1. A15 trivanadium silicide: DFT (LDA) cell volume per atom 12.2 A^3/atom; vs measured: volume 13.24 Å³/atom (diffraction)
2. hexagonal ditungsten nitride (space group P63/mmc, no. 194), +1.6% biaxial strain in the (0001) plane: hybrid DFT (HSE06) cell volume per atom 12.3 A^3/atom
3. orthorhombic vanadium titanium molybdenum sulfide V2TiMoS8 (space group Pmm2, no. 25): rVV10 cell volume per atom 18.4 A^3/atom
4. tetragonal Sr-Pt-Ga-Al compound SrPt2GaAl (space group I-4m2, no. 119): DFT (PBEsol) cell volume per atom 19.6 A^3/atom